Computed values

Calculations on GaBSb₂ (space group P3m1) with RPBE yield a volume of 24 Å³/atom.

With DFT (PBEsol), we obtain for Pb₃HfTi₂O₉ (space group P3̄m1) a volume of 13 Å³/atom.

With DFT (PBE), we obtain for ScAu2 (space group I4/mmm) a volume of 19 Å³/atom.

Calculations on WTa₃N₂ (space group Imm2) with DFT (PBEsol) yield a volume of 13 Å³/atom.

Calculations on Pb₄SnSeTe₄ (space group Imm2) (+1.2% strain applied along the [001] axis) with GFN1-xTB (tight binding) yield a volume of 28 Å³/atom.

Calculations on PTaC₂ (space group P3m1) with DFT (LDA) yield a volume of 13 Å³/atom.

Calculations on InSc2AlSe6 (space group R3) with DFT (PBEsol) yield a volume of 23 Å³/atom.

In the lab, unstrained CaGaGeH (P3m1) shows a volume of 17.90 Å³/atom (diffraction). With DFT (PBEsol), we obtain for CaGaGeH (space group P3m1) (biaxial ε_∥ = +2%, (0001) plane) a volume of 18 Å³/atom.

With MACE-MPA-0 (machine-learned potential), we obtain for PbSi₃C₂Ge₂ (space group Amm2) (remark: doubtful: it relaxed to a cell whose proportions differ from the given one's by over 8%) a volume of 17 Å³/atom.

Calculations on ordered Sn₀.₄₃₇₅Ge₀.₁₈₇₅Si₀.₃₇₅ (space group Pm) (biaxial ε_∥ = +3%, (010) plane) with DFT (PBEsol) yield a volume of 27 Å³/atom.

As measured, TiO2 (P42/mnm) at ambient pressure has a volume of 10.39 Å³/atom (300 K, diffraction). With DFT (PBE), we obtain for rutile TiO₂ (space group P4₂/mnm) (under 4.5 GPa) a volume of 10 Å³/atom.

With DFT (PBEsol), we obtain for Pt₂Ni₂GeSi₃ (space group Pm) (biaxial ε_∥ = -2.4%, (010) plane) a volume of 13 Å³/atom.

With DFT (LDA), we obtain for HfSSe (space group P3m1) (+1% biaxial strain in the (0001) plane) a volume of 22 Å³/atom.

With DFT (r2SCAN), we obtain for RuNiSi₄ (space group P4/mmm) a volume of 14 Å³/atom.

Calculations on Y₅ScTa₂O₁₄ (space group C2/m) with DFT (PBEsol) yield a volume of 13 Å³/atom.

Experiment gives Pd3Mn (I4/mmm) a volume of 14.83 Å³/atom (diffraction). With DFT (PBE), we obtain for L12 Pd₃Mn (space group Pm3̄m) a volume of 15 Å³/atom.

Calculations on TiMoN2O2 (space group C2/m) (+0.5% biaxial strain in the (010) plane) with DFT (PBE) yield a volume of 13 Å³/atom.

With DFT (PBE), we obtain for TiCoSi (space group Pnma) (+3% strain applied along the [010] axis) a volume of 13 Å³/atom.

Calculations on ZrTa₂C₃ (space group C2/m) with DFT (PBE) yield a volume of 12 Å³/atom.

With DFT (PBE), we obtain for Sc3GaN4 (space group P-6m2) a volume of 13 Å³/atom.

With DFT (PBE), we obtain for La7Co3 (space group P63mc) a volume of 28 Å³/atom.

With DFT (r2SCAN), we obtain for ordered Zr₀.₇₅Ti₀.₂₅S₂ (space group Pmm2) a volume of 24 Å³/atom.

Measurements on TaCo2 (Fd-3m) find a volume of 12.59 Å³/atom (diffraction). Calculations on C15 TaCo2 (space group Fd-3m) with DFT (PBE) yield a volume of 13 Å³/atom.

Experiment gives unstrained Co2Al5 (P63/mmc) a volume of 13.67 Å³/atom (diffraction). Calculations on Co2Al5 (space group P63/mmc) (-1.5% biaxial strain in the (0001) plane) with DFT (PBEsol) yield a volume of 13 Å³/atom.